First-principles data

orthorhombic Pb4SSeTe2 (Pmm2) by HSE => volume 31.3 Å³ per atom
LiPt4PdSb (P4/mmm) by optB86b-vdW => volume 16.6 Å³ per atom
orthorhombic PtAgCuAl (Pmmm), +0.8% equibiaxial strain in (001) by PET-MAD-S 1.6 (machine-learned potential) => volume 14.5 Å³ per atom
tetragonal Zr4RuAu (P4/mmm) by GGA-PBEsol => volume 19.5 Å³ per atom
hexagonal W2MoCrN4 (P-6) by r²SCAN (remark: doubtful) => volume 9.7 Å³ per atom
rhombohedral Sc6WO12 (R-3) by r²SCAN => volume 11.4 Å³ per atom; vs experiment: volume 11.66 Å³/atom (diffraction)
orthorhombic MgHgTe2 (Pmn21), +1.5% uniaxial deformation along [010] by HSE => volume 34.7 Å³ per atom
tetragonal Sr2TaO4 (I4/mmm) by GGA-PBEsol => volume 14.4 Å³ per atom
orthorhombic GaAlAs2 (Pmc21) by GFN1-xTB (tight binding) => volume 22.8 Å³ per atom
rhombohedral YRhH6 (R-3m), -3% uniaxial deformation along [0001] by HSE => volume 8.0 Å³ per atom
K6AsBi (P-6m2), -0.5% biaxial strain in the (10-10) plane by r²SCAN => volume 41.0 Å³ per atom
double perovskite Cs2NaYbCl6, -1.2% equibiaxial strain in (001) by PET-OMat-S (machine-learned potential) => volume 31.2 Å³ per atom